Simulation summary

According to TM, B2 VRu has a volume of 13.3 Å³ per atom. As measured, it has a volume of 13.50 Å³/atom (diffraction).

According to PBEsol, SnGeMo2O8 (space group #44) (remark: not the ground state) has a formation energy of -1.74 eV per atom.

At the HSE06 level, MoFe2InN (space group #123) (remark: doubtful) shows a computed band gap of 0.00 eV.

According to r2SCAN, CdZnAl3InO8 (space group #8) has a formation energy of -2.38 eV per atom.

According to HSE06, LaCo2Ge2 (space group #139) (at the lattice parameters of LaAu2Ge2) has a density of states within about 0.2 eV of the Fermi level of 0.347 states/eV per atom, a spin polarisation near the Fermi level of 9.82 % and a largest spin moment on one atom of 1.833 μB.

At the optB86b-vdW level, L12 MnPt3 shows a density of states within about 0.4 eV of the Fermi level of 0.812 states/eV per atom, a spin polarisation near the Fermi level of 34.83 % and a largest spin moment on one atom of 3.667 μB. In the lab, it shows an ordered moment of 3.6 μB (Cu3Au type, for Mn, 77 K, neutron diffraction and magnetization).

At the LDA level, Sc3AlC (space group #194) shows a volume of 17.5 Å³ per atom.

At the HSE06 level, LaZr3 (space group #65) shows a volume of 25.6 Å³ per atom.

According to HISS, Sr2K2NiO2Se2 (space group I4/mmm) has a largest spin moment on one atom of 1.776 μB.

According to LDA, CsKH2Br4 (space group I422) has a hole mass (harmonic mean over directions) of 0.885 m_e, a shear modulus (Hill average) of 5.46 GPa, a Young's modulus (Hill average) of 14.80 GPa, an elastic constant C11 of 24.59 GPa and an elastic constant C12 of 20.09 GPa.

At the r²SCAN+D3(BJ) level, CsGaTe2 (space group #15) (remark: doubtful: it includes the strain energy of another functional's geometry) shows a formation energy of -0.87 eV per atom.

At the PBEsol level, LuGaAl2S6 (space group #160) shows an elastic Debye temperature of 272.7 K.

According to r²SCAN+D3(BJ), CaSn2Se3 (space group #71) (remark: doubtful: it includes the strain energy of another functional's geometry) has a formation energy of -1.05 eV per atom.

At the LDA level, PdSn2 (space group #58) shows a formation energy of -0.36 eV per atom. In the lab, PdSn2 (I41/acd) shows a formation enthalpy of -150 kJ/mol (at 300 K, by direct drop calorimetry).

At the PBEsol level, Mn2B2Si (space group #65) (-0.8% isotropic strain within the (001) plane) shows a lowest optical phonon at the zone centre (negative if imaginary) of 188.1 cm⁻¹.

According to HSE06, HgPdAu6 (space group I4/mmm) has a computed band gap of 0.00 eV.

At the PBEsol level, Ga4PN2Sb (space group #160) (remark: doubtful: the cells may differ in a second way, such as a distortion that only some of them made, so their differences needn't come from the stated change; without LO-TO splitting) shows a highest zone-center phonon of 677 cm⁻¹.

According to PBEsol, Zr4C2SSe (space group #187) has a phonon-limited resistivity at 300 K of 14.1 μΩ cm.

At the PET-OMAD-S (machine-learned potential) level, CsRbAgSb (space group #40) shows a shear modulus (Hill average) of 8.77 GPa, a Young's modulus (Hill average) of 22.12 GPa, a Poisson's ratio (Hill average) of 0.261, a longitudinal speed of sound in a polycrystal of 2.366 km/s, a transverse speed of sound in a polycrystal of 1.346 km/s and an elastic Debye temperature of 132.0 K.

At the PBEsol level, Ga2Al2N3P (space group #156) (at 5 gigapascals) (remark: without LO-TO splitting) shows a highest zone-center phonon of 716 cm⁻¹.

At the PBEsol level, Zn3HgS3Se (space group #6) shows a volume of 21.4 Å³ per atom.

At the BLYP+D3(BJ) level, alpha-AgGaO2 shows a computed band gap of 0.56 eV. As measured, AgGaO2 (R-3m) has a band gap of 2.4 eV (α).

According to HSE06, TaPd2 (space group #63) (remark: doubtful) has a bulk modulus of 228 GPa.

According to PBEsol, BeMg4S3Te2 (space group R3m) has a formation energy of -0.94 eV per atom.